First-principles data

compound; symmetry; case; measured; theory; remark; result
ScAu2; I4/mmm; -; -; DFT-LDA; -; cell volume per atom 17 A^3/atom
Rb4Ca3CdCl12; Im-3m; +1.5% axial strain along [001] at fixed cross-section; -; DFT-LDA; -; "strain-induced change in total energy 1.171 meV/atom; σ_uniaxial (tensile > 0) 1.038 GPa"
In2Si2O7; C2/m; -; -; PET-OMat-S+D3(BJ) (machine-learned potential); -; lowest zone-center optical phonon frequency (negative if imaginary) 103.3 cm-1
CdSnO2; P4/nmm; -; -; DFT-LDA; -; ΔE_f -1.0 eV/atom
Na2O; Pn-3m; -; Na2O (Fm-3m): volume 14.25 Å³/atom (diffraction); GGA-PBE; -; cell volume per atom 22 A^3/atom
TlGaPAs; Pmm2; -; -; AM05; -; calculated energy gap 0.0 eV
Ba3Sn2TiO9; P4/mmm; (100) in-plane biaxial strain of +1.6%; -; GGA-PBEsol; doubtful; hole eff. mass (directional harmonic avg.) 1.258 m_0
LiIn; Pm-3m; -; -; DFT-LDA; -; "v_L (polycrystal) 3.629 km s⁻¹; polycrystalline shear wave velocity 2.106 km s⁻¹; Debye temperature from elastic constants 266.3 K"
AgY2Ge2; P4/mbm; -; -; GGA-PBEsol; -; calculated energy gap 0.0 eV
Zn2NCl; P3m1; (0001) in-plane biaxial strain of -1%; -; PBE+D3(BJ); -; lowest zone-center optical phonon frequency (negative if imaginary) 69.50 cm-1
WSeTe; -; sheet; -; GGA-PBEsol; -; lowest zone-center optical phonon frequency (negative if imaginary) 139.7 cm-1
ScAlN2; P3m1; -; -; PET-MAD-S 1.6 (machine-learned potential); -; ΔE_f -1.7 eV/atom
InCrV2O8; C2/m; -; -; GGA-PBEsol; -; "lattice constant a 8.363 Å; b-axis lattice constant 5.620 Å; lattice parameter c 6.355 Å; crystal density 4.410 g/cm³; ⟨d_NN⟩ 1.766 Å; angle between the a and c axes of the conventional cell 90.24 deg"
Hg3STe2; P3m1; -; -; PET-OMat-S (machine-learned potential); -; "Voigt–Reuss–Hill shear modulus 13.06 GPa; Young's modulus (Voigt–Reuss–Hill average) 34.98 GPa; single-crystal elastic constant C11 56.40 GPa; single-crystal elastic constant C12 25.88 GPa; single-crystal elastic constant C13 24.66 GPa; single-crystal elastic constant C33 63.74 GPa"
Ga4Se3S; P3m1; -; -; rVV10; doubtful: it includes the strain energy of another functional's geometry; ΔE_f -0.6 eV/atom
ZrPtSe4; P2/m; -; -; r2SCAN+D3(BJ); -; calculated minimum direct energy gap 0.679 eV